compound  symmetry  case  functional  calculated smallest direct gap [eV]  measured
Cu2InScO4  P2/m  -  revPBE  1.497  -
wurtzite cadmium(II) telluride  -  -  r2SCAN0  2.616  CdTe (P63mc): band gap 1.47 eV (film, UV-Vis absorption)
Li2ClBr  R-3m  +2.25% shear strain between [1-100] and [0001]  GW (G0W0 from PBE)  7.340  -
Cd2V2O7  C2/m  -  PBEsol  2.594  -
orthorhombic GeMgO₄Zn  I2₁2₁2₁, no. 24  -  revPBE+D3(BJ)  2.669  -
ZrO2  P42/nmc  -2% uniaxial strain along [110]  PBE  4.090  ZrO2 (tetragonal, P42/nmc): smallest direct gap 5.87 eV (film, nanostructure, 5 nm layers in Al2O3 nanolaminate, Al2O3 absorption subtracted, optical transmission and reflection)
BaC2  C2/c  -  WC  1.979  -
orthorhombic PbS (lead sulphide)  Cmcm, no. 63  -  PBE  1.040  PbS (rocksalt, Fm-3m): smallest direct gap 0.41 eV (300 K)